DFT results

MS-PBEl predicts that a (101) film of V5W4Ru (about 9 Å thick ({510} on the underlying cubic axes)) has a calculated E_gap of 0.00 eV. HSEsol gives a S substitutional on Te (STe) (site 2 of 2) in Nb2Te (C2/m) (1 in 12) a near-Fermi-level density of states (DOS, window half-width ≈ 0.4 eV) of 0.445 states/eV per atom. HISS gives neutral antisite Mg on the Cu sublattice (MgCu) (next to 4 Cu, 4 Mg and 4 Pd) in Mg2Pd3Cu3 (Pmmm) (32-atom cell) a near-Fermi-level density of states (DOS, window half-width ≈ 0.4 eV) of 0.171 states/eV per atom. HSE06 predicts that a neutral B interstitial (B_i) in LaYAl2 (Fm-3m) (32-atom cell) has a near-Fermi-level density of states (DOS, window half-width ≈ 0.4 eV) of 0.384 states/eV per atom. PBEsol predicts that a Si substitutional on vanadium (Si_V) in A15 V3Pd (Pm-3n) (1 in 24) has a near-Fermi-level density of states (DOS, window half-width ≈ 0.4 eV) of 1.231 states/eV per atom. v2-sregTM gives a (010) film of ScBiS2 (about 7 Å thick ({11-20} on the underlying hexagonal axes)) an ionization potential (IP) of 4.05 eV. EV93 predicts that SnGe2Si13 (Cm) has a calculated largest spacing between adjacent energy levels near the Fermi level of 0.476 eV and a calculated gap between the highest occupied and lowest unoccupied levels of 0.476 eV. HSE06 predicts that Li2SrGeS4 (I-42m) has a calculated lowest direct bandgap of 3.174 eV. Measurements on it find an optical gap of 3.75 eV (at an unstated temperature, from the absorption edge). EAM (force field) predicts that the (10-10) surface of Au2Ag7 (P-62m) (6.9 Å film) has a surface formation energy of 1.01 J m⁻². PBEsol gives a neutral N vacancy in Zr4C2NO (R-3m) (32-atom cell, from the pure elements) an E_f of 3.12 eV. PET-OMat-S (machine-learned potential) predicts that Ba2N (R-3m) has a volume of 35.8 Å³ per atom. As measured, it has a volume of 35.03 Å³/atom (293 K, diffraction). r2SCAN predicts that CaLaZn (I4mm) has a volume of 30.6 Å³ per atom.